Computed values

[HSE06@PBE] rhombohedral zirconium tin nitride Zr3Sn3N8 in R-3m, in the unit cell of Zr3Ge3N8: calculated smallest direct gap = 3.255 eV
[LDA] tetragonal tin zinc oxide SnZnO2 in P-4m2: density of states within about 0.2 eV of the Fermi level = 0.044 states/eV per atom
[GGA-PBEsol] orthorhombic rubidium palladium selenide Rb2Pd3Se4 in Fddd, +1% strain along the [010] axis, no transverse cell relaxation: energy relative to the unstrained cell = 0.204 meV/atom, uniaxial stress, positive in tension = 0.439 GPa
[optB88-vdW] rhombohedral indium bismuth telluride InBi3Te3 in R3m: calculated band gap = 0.00 eV
[LDA] GaInO3 in R3: calculated smallest direct gap = 1.741 eV [measured: GaInO3 (β-Ga2O3 type, C2/m): band gap 3.3 eV (approximate)]
[AM05] bct Sn in I4/mmm: calculated band gap = 0.00 eV [measured: Sn (α): band gap 0.0 eV (300 K, direct)]
[r²SCAN] tetragonal lanthanum tantalum oxide LaTaO4 in P-4m2: volume = 12.5 Å³/atom [measured: LaTaO4 (Cmc21): volume 13.70 Å³/atom (diffraction)]
[GGA-PBEsol] tetragonal Ca-Co-Ag compound Ca2CoAg in P4/mmm, biaxially strained by +1% in the (001) plane: magnetic moment = 0.16 μB/atom
[SevenNet-l3i5 (machine-learned potential)] cubic Na-Cd compound NaCd2 in Fd-3m: lowest optical phonon at the zone centre (negative if imaginary) = 40.66 cm⁻¹
[SevenNet-0 (machine-learned potential)] rhombohedral NbLi2AsO6 in R3: bulk modulus = 72 GPa
[PBE+rVV10L] cubic tin zirconium germanide SnZr3Ge4 in P-43m: volume = 29.4 Å³/atom
[SevenNet-0 (machine-learned potential)] B2 RuAl in Pm-3m: longitudinal speed of sound in a polycrystal = 5.697 km/s, transverse speed of sound in a polycrystal = 2.713 km/s, elastic Debye temperature = 380.6 K
[HSE06@PBE] trigonal K2GeF6 in P-3m1, +1.5% strain along the [0001] axis, no transverse cell relaxation: calculated smallest direct gap = 8.447 eV
[LDA] YTe in P-6m2: elastic constant C13 = 51.20 GPa, elastic constant C33 = 154.0 GPa, elastic constant C44 = 65.48 GPa
[vdW-DF-C09] hexagonal cobalt niobium selenide CoNbSe4 in P-6m2, biaxially strained by -1.5% in the (0001) plane: density of states within about 0.2 eV of the Fermi level = 0.752 states/eV per atom, energy relative to the unstrained cell = 5.070 meV/atom, mean in-plane stress, positive in tension = -2.974 GPa
[GGA-PBEsol] monoclinic tantalum niobium carbide TaNb7C8 in P2/m, biaxially strained by +1% in the (001) plane: lattice constant a = 5.505 Å, lattice constant b = 3.174 Å, lattice constant c = 10.36 Å, density = 8.641 g/cm³, mean distance to the nearest neighbour = 2.229 Å, shortest distance from Nb to its first shell of neighbours = 2.231 Å
[PW91] rhombohedral Ba-Ag compound Ba3Ag2 in R-3, [11-20] axis strained uniaxially by +2%: density of states within about 0.4 eV of the Fermi level = 0.833 states/eV per atom
[WC] cubic HgTe in F-43m: shear modulus (Hill average) = 15.77 GPa, Young's modulus (Hill average) = 42.69 GPa, elastic constant C44 = 23.03 GPa, transverse speed of sound in a polycrystal = 1.420 km/s, elastic Debye temperature = 145.6 K [measured: shear modulus 14.6 GPa (290 K, Hill average from single-crystal stiffnesses), Young's modulus 39.4 GPa (290 K, Hill average from single-crystal stiffnesses), C44 20.4 GPa (single crystal, 290 K), Debye temperature 142 K (zinc blende, from elastic constants)]
[GGA-PBE] cubic platinum aluminum oxide Pt2AlO4 in Fd-3m (remark: without LO-TO splitting): highest zone-center phonon = 567 cm-1
[rev-vdW-DF2] 1T-FeCl2 in P-3m1, 1T-type starting structure, octahedral coordination: volume = 20.2 Å³/atom [measured: FeCl2 (R-3m): volume 21.91 Å³/atom (diffraction)]
[GGA-PBE] Sn3Ge2C9 in R3m: density = 5.938 g/cm³, mean distance to the nearest neighbour = 1.821 Å, lattice constant a = 3.022 Å, lattice constant c = 64.66 Å, mean distance from the C site to its 4 nearest neighbours = 1.833 Å
[revPBE+D3(BJ)] monoclinic strontium gallium arsenide SrGa2As2 in P2_1/c, biaxially strained by -3% in the (001) plane: electron effective mass = 0.29 m_e
[LDA] trigonal HfSSe in P3m1, biaxially strained by +1% in the (0001) plane: volume = 22.4 Å³/atom
[MEAM (force field)] Mn3Fe9Co4 in Pmmm, -1.5% uniaxial strain along [001]: energy relative to the unstrained cell = 0.935 meV/atom, uniaxial stress, positive in tension = -1.721 GPa
[LDA] ScTi4TaGa8 in C2/m, -1% uniaxial strain along [001]: calculated band gap = 0.00 eV
[GGA-PBEsol] trigonal zirconium iron tin carbide Zr3Fe6Sn2C in P-3m1: density = 8.782 g/cm³, mean distance to the nearest neighbour = 2.411 Å, lattice constant a = 4.284 Å, lattice constant c = 10.21 Å, mean distance from the Zr site to its first shell of neighbours = 2.548 Å
[GGA-PBEsol] HfMo5CN5 in P3m1, -1.5% biaxial strain in the (0001) plane: density of states within about 0.4 eV of the Fermi level = 0.403 states/eV per atom
[CHGNet 0.3.0 (machine-learned potential)] orthorhombic InBa2SbSe5 in Cmc2_1, biaxially strained by +1.5% in the (001) plane: volume = 31.7 Å³/atom [measured: unstrained InBa2SbSe5 (Cmc21): volume 29.56 Å³/atom (153 K, diffraction)]
[revPBE] CsPbCl2Br in P4/mmm, -1% uniaxial strain along [100]: electron effective mass = 0.22 m_e
[GGA-PBE] monoclinic Ga2PAs in Cm, biaxially strained by +1.5% in the (001) plane: lattice constant a = 13.38 Å, lattice constant b = 4.036 Å, lattice constant c = 6.837 Å, density = 4.492 g/cm³, mean distance to the nearest neighbour = 2.424 Å, shortest distance from As to its first shell of neighbours = 2.482 Å
[PBE+D3(BJ)] trigonal Mo2Se3Te in P3m1, biaxially strained by +2.4% in the (0001) plane: energy relative to the unstrained cell = 14.09 meV/atom, mean in-plane stress, positive in tension = 4.480 GPa
[LDA] Pb3Si4Ge7 in Cm (remark: doubtful: it includes the strain energy of another functional's geometry): formation energy = 0.19 eV/atom